DFT results

Task: estimate the PBEsol+DMFT at 600 K result for FeSi2O6 (C2/c) (double counting: following, bands: pbesol, kelvin: 600).
Answer: proportion of states on the magnetic ions at that gap's poorer edge 48 %

Task: estimate the r²SCAN result for AgGe4As3 (P-43m).
Answer: shear modulus 11 GPa and elastic modulus 31 GPa

Task: estimate the r²SCAN+DMFT on the frontier bands at 600 K, paramagnetic result for layered perovskite Sr2MoO4 (I4/mmm) (bands: r2scan, kelvin: 600).
Answer: band gap in the paramagnetic state (frontier-band DMFT) 0.0 eV
In experiments on Sr2MoO4 (I4/mmm), the band gap is 0 eV (a metal, no gap).

Q: What does r²SCAN give for CoZn2CaTe4 (Cm)?
A: The maximum atomic magnetic moment μ_max is 2.09 μ_B, the magnetic polarization J is 0.00 T, the abs(P(EF)) is 0.00 % and the energy of the lowest non-ferromagnetic order relative to the ferromagnetic state is -4 meV per magnetic atom.

Q: What does r²SCAN give for TiSi3 (Cmcm)?
A: The volume per atom is 16.0 A^3/atom.

Task: estimate the r²SCAN+U result for ZrCo3O5 (Cm).
Answer: volume per atom 11.1 A^3/atom

Task: estimate the an optimally tuned hybrid result for Mg2SiO4 (Pbam).
Answer: calculated band-gap energy 8.11 eV
Experimentally, Mg2SiO4 (forsterite, Pnma) has a band gap of 8.7 eV (300 K, normal-incidence specular reflectance).

Task: estimate the r²SCAN result for HfAuNaO3 (P-1).
Answer: formation energy -2.34 eV/atom

Q: What does r²SCAN give for MgLiCsH4 (R3m)?
A: The mass per unit volume is 2.71 g/cc, the E_hull (compound itself excluded from the hull) is 30 meV per atom and the cohesive energy per atom is 2.25 eV/atom.

Task: estimate the r²SCAN result for Nb3N4 (C2/c) (no spin).
Answer: volume per atom 11.5 A^3/atom

Q: What does r²SCAN give for the Mn4WSiB2 (1 1 2) surface (I4/mcm)?
A: The surface formation energy is 2.21 J/m2.

Task: estimate the r²SCAN result for PtNiF6 (Fm-3m).
Answer: formation energy -1.74 eV/atom

Q: What does DD-r²SCANH with spin-orbit coupling give for SrO (I-43d)?
A: The offset of the lowest direct gap above the band gap computed with DD-r²SCANH is 0.06 eV.

Task: estimate the r²SCAN result for the AuIrTa6 (1 1 0) surface (Pm-3).
Answer: surface formation energy 3.04 J/m2

Q: What does r²SCAN+rVV10 give for Rh3WAs5 (P-6m2)?
A: The net spin moment is 0.00 μB per atom.

Task: estimate the r²SCAN result for the Mn6Mo5Si8 (1 0 0) surface (Pnma).
Answer: surface formation energy 2.11 J/m2

Q: What does r²SCAN+U give for Li4Mn3VP4O16 (Pm)?
A: The spin-spiral stabilization energy relative to the most stable collinear configuration is 0.0 meV per magnetic atom, the share of the cost of twisting the spins removed by exchange frustration is 20 %, the angular deviation δθ from collinearity for the nearest twisted spin pair in the magnetic spiral is 0.00 deg and the spin-spiral twist rate q is 0 ° per nm.

Q: What does r²SCAN give for Cs2NiO3 (Cmce)?
A: The volume per atom is 21.7 A^3/atom.

Task: estimate the r²SCAN+rVV10 result for NiO (P63/mmc).
Answer: volume per atom 9.0 A^3/atom
In experiments on NiO (Fm-3m), the volume is 9.08 Å³/atom (diffraction).

Task: estimate the GW (G0W0 from HSE06) result for Na2ZnH2O (Cmc21).
Answer: calculated band-gap energy 5.79 eV

Q: What does r²SCAN+rVV10 give for the V2O5 (0 0 1) surface (P21/m)?
A: The surface formation energy is 0.14 J/m2.

Q: What does r²SCAN give for Al24CrTi7 (P4/mmm)?
A: The shear modulus is 96 GPa and the elastic modulus is 223 GPa.

Q: What does r²SCAN give for the CrCuS2 (10-17) surface (R3m) (remark: may be polar)?
A: The surface formation energy is 0.79 J/m2.

Q: What does r²SCAN+U give for Mn6CrO7 (P-4m2)?
A: The bulk modulus B0 is 121 GPa.

Q: What does r²SCAN give for RhBa3Se5 (P-1)?
A: The volume per atom is 31.3 A^3/atom.

Q: What does r²SCAN+rVV10 give for the (100) surface of Hg2CdSeS2 (Cmc21)?
A: The surface formation energy is 0.29 J/m2.

Q: What does r²SCAN+rVV10 give for Ca2SnS4 (P21/m) (no spin)?
A: The mass per unit volume is 3.41 g/cc and the cohesive energy per atom is 4.33 eV/atom.
Experimentally, Ca2SnS4 (orthorhombic, Pnma) has a density of 2.9256 g/cm³ (calculated from X-ray cell).

Task: estimate the r²SCAN result for IrGdO3 (Imm2).
Answer: volume per atom 12.9 A^3/atom

Q: What does r²SCAN, by a search for non-collinear orders give for AlGaInMnO6 (P1)?
A: The total magnetization from a noncollinear calculation is 0.00 μB per formula unit.

Q: What does r²SCANh give for WHfZnO6 (R3)?
A: The calculated direct gap Eg^dir is 4.34 eV, the calculated band-gap energy (incl. SOC) is 4.16 eV, the mass per unit volume is 7.89 g/cc and the E_hull (compound itself excluded from the hull) is 90 meV per atom.

Task: estimate the r²SCAN+rVV10 result for Re(NH3)2O(OH)2·2H2O (C2).
Answer: bulk modulus B0 46 GPa

Task: estimate the HSE result for K3CoTa4Si2O17 (C2/m).
Answer: calculated direct gap Eg^dir 3.72 eV